1. As1 Si1 Ta1 (P4/nmm, No. 129): r2SCAN+rVV10 DOS near EF (about ±0.2 eV) 0.235 states/eV per atom
2. Bi1 Sb1 Te3 (R3m, No. 160): r2SCAN+D4 atomic volume 34.1 Å^3/atom
3. S1 Se1 Sn1 (C2/m, No. 12): GLLB-SC hole conductivity effective mass (directional harmonic mean) 0.766 m0
4. Ge1 Mn1 P2 Se6 (C2, No. 5), two-dimensional structure, 1 ML: GGA-PBE (remark: doubtful: it includes the strain energy of another functional's geometry) formation enthalpy -0.21 eV/atom
5. N4 Nb3 Ta1 (P6̄m2, No. 187), Sn at the Nb position, 1 out of 9: GGA-PBEsol cell parameter a 5.883 Å, c-axis length 2.894 Å, average distance from the dopant site to its 6 nearest neighbors 2.381 Å, volumetric strain based on volume per atom 1.901 %
6. C5 Nb1 Ta4 (C2/m, No. 12): GGA-PBEsol DOS near EF (about ±0.4 eV) 0.321 states/eV per atom
7. In3GaTeSe3 (P3m1): HSEsol computed max. energy gap near EF 0.559 eV, computed gap between the highest occupied and lowest unoccupied levels 0.559 eV
8. tungsten disulfide (WS₂) (P6₃/mmc, No. 194), two-dimensional structure, 1 ML: HSE03 computed energy gap 2.26 eV [experiment: WS2 (monolayer, P63/mmc): optical gap = 1.97 eV (monolayer, photoluminescence)]
9. Ag2 As2 Br1 P1 (Pmn2₁, No. 31): PET-OMat-S (machine-learned potential) bulk modulus B 36 GPa
10. yttrium tantalate (YTaO₄) (P2₁/c, No. 14): GGA-PBE hole conductivity effective mass (directional harmonic mean) 3.384 m0
11. corundum-type In2O3 (R-3c), (0001) surface, 4.9 Å film: revPBE+D3(BJ) VBM depth below vacuum 5.39 eV [experiment: In2O3 (Ia-3): ionisation energy = 8.15 eV]
12. C8 Ta1 Ti6 W1 (P2/m, No. 10): GGA-PBEsol mass per unit volume 7.712 g/cm^3, average nearest-neighbour interatomic distance 2.152 Å, cell parameter a 5.291 Å, lattice parameter b 3.052 Å, c-axis length 10.13 Å, lattice angle β of the conventional cell 100.0 degrees
13. C1 N3 Ta2 W2 (P3m1, No. 156), (112̄0) surface, 7.3 Å slab: r²SCAN E_vac − EF 4.72 eV
14. WSSe (R3m): optB86b-vdW computed energy gap 0.82 eV [experiment: WSSe (R3m): optical gap = 1.84 eV (film, 1 layer, photoluminescence band centre)]
15. Al1 In1 Mg2 (P2/m, No. 10): PET-MAD-S 1.6 (machine-learned potential) Voigt–Reuss–Hill shear modulus 25.11 GPa, E_Hill 64.62 GPa, ΔE_mix vs. R3̄m MgAl and R3̄m MgIn 19.80 meV atom⁻¹, Poisson's ratio (Hill) 0.287, polycrystalline longitudinal elastic wave velocity vl 4.707 km s⁻¹, speed of sound (shear waves, polycrystal) 2.574 km s⁻¹
16. Mg3NiF8 (P2/m): GGA-PBE largest on-site spin moment 1.762 μ_B
17. Mo1 O8 Pb2 W1 (I4̄, No. 82): rSCAN computed energy gap 3.00 eV
18. Mo1 Si4 W1 (Cmmm, No. 65), (010) surface, 11.7 Å slab: GGA-PBEsol average nearest-neighbour interatomic distance 2.549 Å, z_max − z_min of the slab's atomic positions 10.25 Å, shortest nearest-neighbor distance 2.507 Å
19. N3 P1 Ta2 Ti2 (I4/mmm, No. 139): GGA-PBE (remark: doubtful: it includes the strain energy of another functional's geometry) formation enthalpy -0.97 eV/atom
20. Al2 Co2 Ti1 (I4mm, No. 107), (110) surface, 7.9 Å slab: revPBE DOS near EF (about ±0.2 eV) 0.852 states/eV per atom
21. indium monotelluride (InTe) (P6̄m2, No. 187): optB86b-vdW computed energy gap 0.16 eV [experiment: InTe (I4/mcm): band gap = 0.22 eV (polycrystal, optical absorption)]
22. Sn3 Y1 (Pm3̄m, No. 221), (111) surface, 5.3 Å slab: r²SCAN (remark: doubtful: it includes the strain energy of another functional's geometry) surface energy γ 0.48 J m⁻²
23. chalcopyrite cadmium tin phosphide (I4̄2d, No. 122), (110) surface, 4.2 Å slab: GGA-PBEsol VBM depth below vacuum 5.55 eV
24. O8 Ti1 Zr3 (I4̄2m, No. 121): LDA (remark: doubtful: it includes the strain energy of another functional's geometry) ΔE_mix vs. P42/nmc ZrO₂ and P42/nmc TiO₂ -18.86 meV atom⁻¹
25. Ga2BAl3N6 (P31m), neutral O interstitial, 36-atom cell: GGA-PBEsol largest displacement of a host atom 0.537 Å
26. tellurium-I: MACE-MPA-0 (machine-learned potential) (remark: doubtful) atomic volume 32.6 Å^3/atom [experiment: volume = 34.00 Å³/atom (diffraction)]
27. Hf3 N5 Ti2 (C2/m, No. 12): GGA-PBEsol DOS near EF (about ±0.4 eV) 0.382 states/eV per atom
28. Ag1 Al2 Ni1 (C2/m, No. 12): PET-OMat-S (machine-learned potential) Voigt–Reuss–Hill shear modulus 34.81 GPa, E_Hill 94.17 GPa, Poisson's ratio (Hill) 0.353, polycrystalline longitudinal elastic wave velocity vl 4.944 km s⁻¹, speed of sound (shear waves, polycrystal) 2.357 km s⁻¹, elastic-constant Debye temperature TD 322.9 K
29. rhombohedral K₂Sn₂O₃ (R3̄m, No. 166): MACE-MPA-0+D3(BJ) (machine-learned potential) formation enthalpy -1.63 eV/atom
30. molybdenum phosphide (MoP) (P3m1, No. 156), S at the P position, 1 out of 18: r²SCAN ΔE_sub 0.48 eV
31. HfTiN2 (P4/mmm), (110) surface, 6.5 Å film: GGA-PBE DOS near EF (about ±0.2 eV) 0.421 states/eV per atom
32. A15 triniobium tin (Pm3̄n, No. 223), Zr at the Nb position, Zr doping level: 8.33%: GGA-PBEsol (remark: doubtful: the average over energy may be far from the value at the Fermi level itself, and can even change the other way) DOS near EF (about ±0.4 eV) 1.178 states/eV per atom